When CuLaOS [P4/nmm] is calculated with r²SCAN+rVV10, the volume is 16.6 Å³ per atom. When it is measured, the volume is 17.00 Å³/atom (diffraction).
We ran r²SCAN+U fit to orders on F$_{4}$NiPd [I4$_{1}$md] and found that its Curie-Weiss temperature by the fit to orders is -214 K and its mean-field Néel temperature by the fit to orders is 167 K.
When TlBaCl3 [Pnma] is calculated with DFT (PBE), the net moment is 0.00 μB per atom.
We ran DFT (r2SCAN) on TaNF [C2/m] and found that its theoretical least direct gap is 0.49 eV.
We ran DFT (r2SCAN) on LiNaO$_{4}$Sc$_{2}$ [Imma] and found that its net moment is 0.00 μB per atom.
We ran DFT (r2SCAN) on CEu$_{2}$O$_{5}$ [Cmcm] and found that its density is 6.38 g/cm³ and its cohesive energy is 5.91 eV/atom.
We ran hybrid DFT (HSE06) on LuO$_{2}$Tl [R$\bar{3}$m] and found that its theoretical least direct gap is 2.17 eV and its density is 10.49 g/cm³.
We ran DFT (r2SCAN) on GdRhTl$_{5}$ [P4/mmm] and found that its largest atomic moment is 7.20 μB, its magnetisation is 0.00 T, its size of the spin polarisation at Fermi level is 0.0 % and its lead of parallel spins over the best other order is -27 meV per magnetic atom.
When F$_{6}$Fe$_{2}$Ni [P4$_{2}$/mnm] is calculated with r²SCAN+U, the net moment is 0.00 μB per atom.
We ran DD-r²SCANH with spin-orbit coupling on alpha-ClNZr [Pmmn] and found that its theoretical band gap is 3.58 eV. In experiments on ClNZr (R-3m), the band gap is 3.0 eV.
When LiMnH2 [P4/mmm] is calculated with DFT (r2SCAN), the largest atomic moment is 2.92 μB, the magnetisation is 0.00 T, the size of the spin polarisation at Fermi level is 0.0 % and the lead of parallel spins over the best other order is -74 meV per magnetic atom.
We ran DFT (r2SCAN) on CuNa$_{4}$O$_{4}$ [P$\bar{1}$] and found that its volume is 13.4 Å³ per atom.